Calculated properties

compound	space group	case	observed	functional	remark	highest Γ-point phonon frequency [cm^-1]
BaTa2O6	Pbam	-	-	PET-OMat-S+D3(BJ) (machine-learned potential)	without LO-TO splitting	826
Cs₃At₂IBr₃Cl₃	Cm, no. 8	-	-	DFT-PBEsol	without LO-TO splitting	238
Ti₂ZnNi₃Al₂	P-4m2, no. 115	-	-	DFT-PBEsol	without LO-TO splitting	340
CuAu-type CuInSe₂	-	-	CuInSe2 (I-42d): highest zone-centre phonon 212 cm⁻¹ (unpolarised far-infrared reflectivity)	DFT-r2SCAN	without LO-TO splitting	208
KIF2	P63/mmc	-1.5% biaxial strain in the (10-10) plane	-	DFT-PBEsol	without LO-TO splitting	473
Ba₂Rh₂Zn	R-3m, no. 166	(0001) plane strained biaxially by -2.4%	-	DFT-r2SCAN	without LO-TO splitting	229
CaTaP2	R-3m	-	-	PET-OMAD-S (machine-learned potential)	without LO-TO splitting	359
AuAlS₂	C2/c, no. 15	under biaxial strain of +1.5% in the (001) plane, other dimensions fixed	-	DFT-r2SCAN	without LO-TO splitting	440
rock-salt GaN	Fm-3m, no. 225	-	GaN (F-43m): highest zone-centre phonon 552 cm⁻¹	GFN1-xTB (tight binding)	without LO-TO splitting	106
CdHg₃S₂Te₂	Amm2, no. 38	-	-	DFT-PBEsol	without LO-TO splitting	246
Na2La2SSe3	P3m1	-	-	DFT-r2SCAN	without LO-TO splitting	245
rock-salt MgSe	-	uniaxially strained by -4.5% along [111]	-	DFT-r2SCAN	without LO-TO splitting	197
Cr2Mn3Al	P4/mmm	+1.5% biaxial strain in the (001) plane	-	MACE-MPA-0 (machine-learned potential)	without LO-TO splitting	266
Cu₂CdHfSe₂Te₂	Fmm2, no. 42	-	-	MACE-MPA-0 (machine-learned potential)	without LO-TO splitting	212
MgHf₂Au₃	P4/mmm, no. 123	-	-	DFT-PBEsol	without LO-TO splitting	235
InGaO₃	Pcca, no. 54	in the BiGaO₃ lattice	-	r2SCAN+D3(BJ)-ATM	without LO-TO splitting	669
Ca5B3O9F	Cm	+1.5% uniaxial strain along [010]	-	DFT-r2SCAN	without LO-TO splitting	1338
Pb₂AlTaO₆	Fm-3m, no. 225	at a pressure of 1.5 GPa	-	DFT-HSE06	without LO-TO splitting	857
BaZnBO₃F	P-6, no. 174	-	-	DFT-r2SCAN	without LO-TO splitting	1252
Na4AuIBrCl	P2/m	-0.8% uniaxial strain along [001]	-	DFT-PBEsol	without LO-TO splitting	196
MgAg₂SnSe₄	I-42m, no. 121	-	-	DFT-PBEsol	without LO-TO splitting	274
CdHgSe₂	P4/mmm, no. 123	-	-	DFT-PBEsol	without LO-TO splitting	165
AlB₅P₅As	Pm, no. 6	-	-	PET-OMat-S (machine-learned potential)	without LO-TO splitting	746
ZrNH	F-43m, no. 216	-	-	DFT-PBEsol	without LO-TO splitting	1140